First-principles data

Q: What does DFT (r2SCAN) give for Mo2N in R-3m?
A: The formation energy is -0.33 eV per atom.
Experimentally, Mo2N (phase not stated) has a formation enthalpy of -19.5 kcal/mol (298.15 K, combustion calorimetry).

Q: What does PET-MAD-S 1.6 (machine-learned potential) give for In₇GaP₄As₄ in Pmm2, no. 25 (+1.6% isotropic strain within the (001) plane)?
A: The volume is 26.7 Å³ per atom.

Task: estimate the PBE+D3(BJ) result for zirconium titanium selenide (ZrTiSe₄) in P2/m, no. 10 (-1.2% isotropic strain within the (100) plane).
Answer: volume 22.0 Å³ per atom
Experimentally, unstrained ZrTiSe4 (P2/m) has a volume of 23.13 Å³/atom (diffraction).

Task: estimate the hybrid DFT (HSE06) result for hafnium titanium oxide (HfTiO₄) in I4̄m2, no. 119.
Answer: theoretical band gap 3.73 eV
Experiment gives HfTiO4 (orthorhombic, Pbcn) an optical gap of 3.42 eV (film, annealed, indirect allowed transition, XPS Hf:Ti 0.38:0.62, optical absorption).

Task: estimate the DFT (r2SCAN) result for a two-dimensional crystal of SnZrSe₂Te₂ (remark: doubtful).
Answer: work function 5.66 eV

Q: What does hybrid DFT (HSE06) give for a two-dimensional crystal of titanium tungsten molybdenum sulfide (Ti₂W₂MoS₁₀)?
A: The theoretical smallest direct gap is 0.489 eV.

Q: What does DFT (r2SCAN) give for TaNb₃As₂P₂ in Cm, no. 8?
A: The volume is 16.7 Å³ per atom.

Task: estimate the PET-OMat-S (machine-learned potential) result for lanthanum bismuth titanium oxide (LaBi₂TiO₆) in R3, no. 146.
Answer: shear modulus (Hill average) 25.56 GPa, Young's modulus (Hill average) 69.92 GPa, elastic constant C11 149.4 GPa, elastic constant C12 93.44 GPa, elastic constant C13 65.23 GPa and elastic constant C33 91.34 GPa

Q: What does DFT (PBEsol) give for HfSiC₂ in P6₃mc, no. 186 (+1.6% (0001) biaxial strain, out-of-plane dimension fixed) (remark: doubtful)?
A: The energy relative to the unstrained cell is 7.783 meV/atom.

Q: What does PBE+rVV10L give for V2N in I41/amd (on the lattice of Mo2N)?
A: The density of states within about 0.2 eV of the Fermi level is 1.053 states/eV per atom.

Q: What does MACE-MPA-0 (machine-learned potential) give for scandium copper indium oxide (ScCu₃In₂O₆) in C2/m, no. 12 (uniaxial strain ε = -0.75% along [100])?
A: The energy relative to the unstrained cell is 0.409 meV/atom and the uniaxial stress, positive in tension is -1.241 GPa.

Task: estimate the SCAN result for CaF2 in Fm-3m.
Answer: shear modulus (Hill average) 45.26 GPa, Young's modulus (Hill average) 117.3 GPa, elastic constant C11 176.3 GPa, elastic constant C12 55.59 GPa and elastic constant C44 37.28 GPa
In the lab, it shows a shear modulus of 42.58 GPa (fluorite, 298 K, Hill average of single-crystal constants, pulse ultrasonic), a Young's modulus of 108 GPa (cubic, polycrystal, 293 K), a C11 of 164 GPa, a C12 of 46 GPa (293 K) and a C44 of 33.8 GPa (298 K, ultrasonic pulse superposition).